α-C2SiTi3 by DFT-PBEsol => density of states within about 0.4 eV of the Fermi level 0.301 states/eV per atom
In3AlSe6 (R3) by DFT-PBEsol => density of states within about 0.2 eV of the Fermi level 0.116 states/eV per atom
ordered In0.8Ga0.2As (I-4) by DFT (r2SCAN) (remark: without LO-TO splitting) => top optical phonon 241 cm-1; vs observed: In0.8Ga0.2As (alloy, F-43m): highest zone-centre phonon = 250 cm⁻¹ (far-infrared reflectivity)
Pb5S4Se2Sn (P-3m1), under biaxial strain of -1.2% in the (11-20) plane by DFT (r2SCAN) => volume 26.8 Å³/atom
Au3Ba2Ga (Pmm2) by DFT-PBEsol => lowest optical phonon at the zone centre (negative if imaginary) 48.23 cm⁻¹
CdMgO3Zn (P63mc) by DFT-PBEsol (remark: without LO-TO splitting) => top optical phonon 600 cm-1
NaAlSe2 (I-42d) by DFT (LDA) => hole mass (harmonic mean over directions) 0.540 m_e
B5N3P2 (Cm) by HISS+SOC => calculated band gap 0.00 eV
ordered NbW0.5Mo0.5 (P4/mmm) by DFT (r2SCAN) => density of states within about 0.4 eV of the Fermi level 0.684 states/eV per atom, highest zone-centre vibration of the computed cell 267.3 cm⁻¹
AlB2N3 (Cmc21), +1% biaxial strain in the (001) plane by PET-OMat-S (machine-learned potential) => energy relative to the unstrained cell 3.165 meV/atom, mean in-plane stress, positive in tension 6.835 GPa
ordered PbS0.8Te0.2 (P3m1) by GW (G0W0@r2SCAN) => calculated smallest direct gap 1.325 eV
Cu3Pt (Pm-3m), under biaxial strain of +2.4% in the (001) plane by hybrid DFT (HSE06) => density of states within about 0.2 eV of the Fermi level 0.281 states/eV per atom, mean Fermi velocity 8.493 10⁵ m/s, energy relative to the unstrained cell 5.189 meV/atom, mean in-plane stress, positive in tension 2.582 GPa
LaCu2BiO2Se2 (P4mm), +1.5% biaxial strain in the (100) plane, other dimensions held by MACE-MPA-0 (machine-learned potential) (remark: without LO-TO splitting) => top optical phonon 367 cm-1
ScTi5W2Zn4 (I4/mmm) by DFT (LDA) => density of states within about 0.4 eV of the Fermi level 0.968 states/eV per atom, spin polarisation near the Fermi level -0.67 %, largest spin moment on one atom 0.297 μB
ordered CdSnAs0.5Sb1.5 (C2), +1.5% uniaxial strain parallel to [100] by SevenNet-l3i5 (machine-learned potential) => lowest optical phonon at the zone centre (negative if imaginary) 29.42 cm⁻¹
AlAs6In5 (P3m1), -0.75% uniaxial strain parallel to [1-100] by DFT (r2SCAN) => lattice constant a 4.236 Å, lattice constant c 21.06 Å, density 5.304 g/cm³, mean distance to the nearest neighbour 2.587 Å, shortest distance from In to its first shell of neighbours 2.618 Å, longest distance from In to its first shell of neighbours 2.659 Å
GeSi5 (I-4m2) by TASK => calculated band gap 1.00 eV
HfNi4Cu (F-43m), on the lattice of TaNi4Cu by HISS+SOC => density of states within about 0.2 eV of the Fermi level 0.347 states/eV per atom
Li2GaBO4 (I-4) by SCAN+rVV10 (remark: doubtful: it includes the strain energy of another functional's geometry) => energy of formation -2.45 eV/atom
C4Si3Ti (P3m1) by DFT-PBEsol => mean electron mass 1.03 m_e
MgPd2Zr (P4/mmm) by hybrid DFT (HSE06) => density of states within about 0.2 eV of the Fermi level 0.547 states/eV per atom, mean Fermi velocity 4.217 10⁵ m/s
YGaSi2 (P4/mmm) by DFT (r2SCAN) => volume 18.3 Å³/atom
HfSTe (P63mc) by SCAN+rVV10 => volume 26.6 Å³/atom
Pt2SrTi2 (I4/mmm) by hybrid DFT (HSE06) (remark: doubtful: it includes the strain energy of another functional's geometry) => energy of formation -0.81 eV/atom